## Zn3Cd3MgO7 (space group Cm), uniaxial strain ε = -1.6% along [001]
GGA-PBE results
electron band mass: 0.09 m₀

## fluorite-type CuAl2
EAM (force field) results
second-order elastic constant C11: 121.6 GPa
second-order elastic constant C12: 83.69 GPa
second-order elastic constant C44: -6.83 GPa

## Zn3SiO5 (space group P4/nmm), biaxial ε∥ = +0.5%, (001) plane
mBJ results
calculated electronic band gap: 3.59 eV

## zinc-blende HgTe
LDA results
atomic volume: 33.9 Å³/atom
expt.: volume = 34.01 Å³/atom (diffraction)

## ZnSO4 (space group F-43m), at 6 GPa
HSE06@PBE results
calculated smallest direct gap: 6.825 eV

## zinc-blende AlP (space group F-43m), biaxial ε∥ = +2%, (001) plane
GFN1-xTB (tight binding) results
strain energy per atom: 5.016 meV atom⁻¹
average in-plane stress (σxx + σyy)/2 (tensile > 0): 1.825 GPa

## ZrAl2BaO6 (space group R32)
GGA-PBE results
cell parameter a: 5.401 angstrom
c-axis lattice parameter: 13.32 angstrom
density ρ: 5.603 g/cm^3
nearest-neighbor distance averaged over all atoms: 2.017 angstrom

## B2 MnNi (space group Pm-3m)
RPBE results
density of states within about 0.2 eV of the Fermi energy: 0.745 states/eV per atom
mean Fermi speed: 3.296 10⁵ m/s
spin polarization around the Fermi energy: -61.14 %
highest spin magnetic moment among all atomic sites: 3.552 μ_B

## Pb2WMoO8 (space group I-4), +3% biaxial strain in the (100) plane
GGA-PBE results
remark: doubtful
electron band mass: 1.21 m₀

## IrCoAl4 (space group Cmmm)
MACE-MPA-0 (machine-learned potential) results
GH: 72.31 GPa
Hill-averaged Young's modulus: 185.6 GPa

## Ti3Hf3C4 (space group P3m1)
GGA-PBEsol results
atomic volume: 13.6 Å³/atom

## HfGeO4 (space group Pmn21)
GGA-PBEsol results
direction-averaged hole mass mh (harmonic mean): 1.721 m₀